Calculated properties

AlLa6Mg in P4/mmm, neutral Al monovacancy, 32-atom cell, chemical potentials of the pure elements | DFT-PBEsol | defect formation enthalpy ΔHf: 2.40 eV
AgLaO2 in P6_3/mmc, (11-20) surface plane, 5.8 Å thick layer | DFT-PBE | theoretical direct band gap: 2.091 eV
half-Heusler PbAuY | revPBE | near-Fermi-level density of states (DOS, window half-width ≈ 0.2 eV): 0.078 states/eV per atom
Zn3SSe2 in P63mc, neutral Zn vacancy (next to 3 S and 1 Se), 36-atom cell | DFT-PBE | average outward displacement of the defect's nearest neighbors: 0.014 Å | maximum host-atom displacement: 0.166 Å
GeBi2Sb2Te7 in P3m1, S-on-Te substitution (site 5 of 7), 1 out of 21 | rev-vdW-DF2 | unit-cell edge length a: 4.330 Å | cell parameter along the c axis: 23.63 Å | average distance from the dopant site to its 6 nearest neighbors: 2.974 Å | change in average atomic volume: -1.011 %
TiNbO4 in I-4m2 | DFT-PBEsol | V/N: 12.1 Å³/atom
Sn2S2SeTe in P3m1, neutral Se monovacancy, 24-atom cell, chemical potentials of the pure elements | PBE+D3(BJ) | defect formation enthalpy ΔHf: 1.46 eV
Ni2SrAs2 in I4/mmm, (100) surface plane, 8.3 Å thick layer | DFT-PBE | surface energy: 0.76 J m-2
ordered Sb2Se2.5S0.5 in Pmn2_1 | PBE+D3(BJ) | average nearest-neighbor distance for sulfur atoms: 2.499 Å
In2CuAu3 in P4mm, Hg-on-Au substitution (next to 1 Au, 4 Cu and 5 In), 1 out of 12 | DFT-r2SCAN | ΔE_sub: 0.59 eV
Zn2SSe in P63mc | GLLB-SC | theoretical direct band gap: 2.475 eV
ordered Ga0.5Al0.5N in Pmn2_1 | DFT-PBE | B0: 183 GPa
AlGa2InP4 in Amm2, neutral P antisite on the In site, 32-atom cell, chemical potentials of the pure elements | PBEsol+D3(BJ) (remark: doubtful: it includes the strain energy of another functional's geometry) | defect formation enthalpy ΔHf: 2.17 eV
BiZnCaF in P4/nmm, neutral Ca antisite on the Zn site, 32-atom cell, chemical potentials of the pure elements | PET-OMAD-S (machine-learned potential) | defect formation enthalpy ΔHf: -0.96 eV
GeSSe, As substituting for Se in a sheet, 1 in 12 | SevenNet-l3i5 (machine-learned potential) | ΔE_sub: 0.73 eV
AlInO3 in P6_3/mmc | PBE+D3(BJ) (remark: doubtful: it includes the strain energy of another functional's geometry) | E_form: -2.35 eV per atom
rock-salt ScS, (110) surface plane, 14.6 Å thick layer | BLYP | near-Fermi-level density of states (DOS, window half-width ≈ 0.2 eV): 0.675 states/eV per atom
epsilon-Ti2N | DFT-r2SCAN | V/N: 12.3 Å³/atom [measured: volume = 12.37 Å³/atom (diffraction)]
Ge2N2O in Cmc2_1, (010) surface plane, 11.7 Å thick layer | PBE+D3(BJ) | ionization potential (IP): 6.63 eV
MoTiN2 in P-6m2, (11-20) surface plane, 5.2 Å thick layer | DFT-PBEsol | work function φ: 3.31 eV
GaInCu2O4 in Pmma, Hg-on-Ga substitution, 1 out of 4 | DFT-PBEsol (remark: doubtful: the moment doesn't fit the electron count, so bands are partly filled on this k-mesh) | theoretical largest energy gap near the Fermi level: 0.234 eV | theoretical energy gap between occupied and unoccupied states: 0.000 eV
Al2NP in R3m, (11-20) surface, 5.2 Å film | DFT-r2SCAN (remark: doubtful: it includes the strain energy of another functional's geometry) | surface energy: 0.88 J m-2
GeSc2Se2Te2 in Imm2 | rVV10 | theoretical bandgap: 0.37 eV
α-Ga2O3 in R-3c, Ge substituting for Ga, 25% Ge | DFT-PBEsol (remark: doubtful) | total magnetic moment per cell: 0.366 μ_B | largest local spin magnetic moment μ_spin: 0.095 μ_B
VWMoSi6 in Fmm2 | DFT-PBEsol | E_form: -0.53 eV per atom
Ga2NiLa in Cmmm | DFT-r2SCAN | near-Fermi-level density of states (DOS, window half-width ≈ 0.2 eV): 0.648 states/eV per atom
AlIn2SbAs2 in P3m1, (11-20) surface plane, 6.6 Å thick layer | DFT-PBE | ionization potential (IP): 5.01 eV
W3GeSi5 in Cm, Al-on-Si substitution (site 1 of 5), 1 out of 15 | DFT-PBEsol | ΔE_sub: 0.21 eV
ordered Mg0.5Zn0.5O in Pm, F-on-O substitution (site 3 of 6), 1 out of 12 | DFT (LDA) | theoretical largest energy gap near the Fermi level: 1.823 eV | theoretical energy gap between occupied and unoccupied states: 0.000 eV [measured: Mg0.5Zn0.5O (alloy): band gap = 4.5 eV (film, metastable solid solution)]
zabuyelite (Li2CO3) in C2/c, (001) surface, 11.5 Å film | RPBE (remark: doubtful: it includes the strain energy of another functional's geometry) | surface energy: 0.13 J m-2
Al2CuCo in Cmmm | EAM (force field) | V/N: 16.5 Å³/atom
BN in P-6m2, two-dimensional crystal, number of layers: 1 | r²SCAN+rVV10 | theoretical direct band gap: 5.423 eV [measured: BN (hexagonal layered, P63/mmc): smallest direct gap = 6.36 eV (film, 300 K, photocurrent excitation spectroscopy)]